DFT results

Within vdW-DF-C09, a neutral rhodium-site vacancy (V_Rh) in Rh-Ni-Zn compound RhNiZn2 [Fm-3m] (32 atoms per supercell) is found to have an average DOS within approximately ±0.4 eV of the Fermi level of 0.393 states/eV per atom.
Within r2SCAN meta-GGA, beta-B3Si is found to have a cell length a of 8.365 angstrom, a b of 12.55 angstrom and a lattice parameter c of 6.206 angstrom. In experiments on it, a = 8.392, b = 12.568, c = 6.213 Å (single crystal, 295 K, single-crystal X-ray diffraction, on the paper's own axes).
Within r2SCAN meta-GGA, the gold silver fluoride AuAgF6 [R-3] is found to have an absorption edge at α = 10 μm⁻¹ of 0.813 eV, a reflectance (589 nm) of 47.81 %, a refractive index n (λ = 589 nm) of 0.970, a k (589 nm) of 1.885, a refractive index n (λ = 193 nm) of 1.128 and a k (193 nm) of 1.189.
Within PBEsol+DMFT, the nickel zinc silicide Ni9ZnSi2 [P4/mmm] is found to have a largest lasting magnetic moment of any d shell in the paramagnetic regime of 0.201 μ_B and a maximum instantaneous local moment of a d shell of 1.006 μ_B.
Within PET-OMAD-S (machine-learned potential), the Ti-Mo compound Ti3Mo [Imma] is found to have a heat of formation of 0.01 eV/atom.
Within HSE06 hybrid DFT, gold on the lead site (Au_Pb) in lead titanium oxide PbTi3O7 [P21/m] (on 1 of 4 sublattice sites) (remark: doubtful) is found to have a calculated max. energy gap near E_F of 1.612 eV.
the Ta-Os-Ru compound Ta4OsRu3 [C2] was studied in DFT (PBEsol), where its average volume per atom equals 15.7 Å^3/atom.
Cu3Na3P2Se4S4 [P1] was studied in HSE06 hybrid DFT, where its calculated bandgap energy equals 2.54 eV.
The (100) facet of Ta-Co compound TaCo3 [I4/mmm] (5.4 Å thick film) was studied in HISS, where its calculated bandgap energy equals 0.00 eV.
Neutral aluminum on the calcium site (Al_Ca) in Ca-Mg-Ag-Al compound Ca2MgAg3Al4 [P-4m2] (30 atoms per supercell) was studied in r2SCAN meta-GGA, where its average DOS within approximately ±0.4 eV of the Fermi level equals 0.408 states/eV per atom.
Within rev-vdW-DF2, the (101) facet of Rh-Sn compound RhSn2 [I4/mcm] (8.5 Å thick film) (remark: doubtful) is found to have an average DOS within approximately ±0.2 eV of the Fermi level of 0.559 states/eV per atom.
Within HISS, quicklime (10-10) [P63/mmc] (10.3 Å thick film) is found to have a valence band maximum below the vacuum level of 5.34 eV.
W substituting for Mo in TiMoAl4 [I-4m2] (1 in 4) was studied in OFR2, where its average DOS within approximately ±0.4 eV of the Fermi level equals 0.607 states/eV per atom.
Within PET-MAD-S 1.6 (machine-learned potential), Tl4Ag4S6TeSe [P1] is found to have a bulk modulus B of 48 GPa.
A neutral phosphorus-site vacancy (V_P) in AlGa4N4P [Imm2] (50-site supercell, all Δμ = 0 relative to the elemental phases) was studied in r2SCAN meta-GGA, where its formation energy E_f equals -0.29 eV.
A neutral Sb vacancy in a sheet of Cu2Sb2Se5 (36-atom cell) was studied in OFR2 (remark: doubtful), where its work function Φ equals 5.38 eV.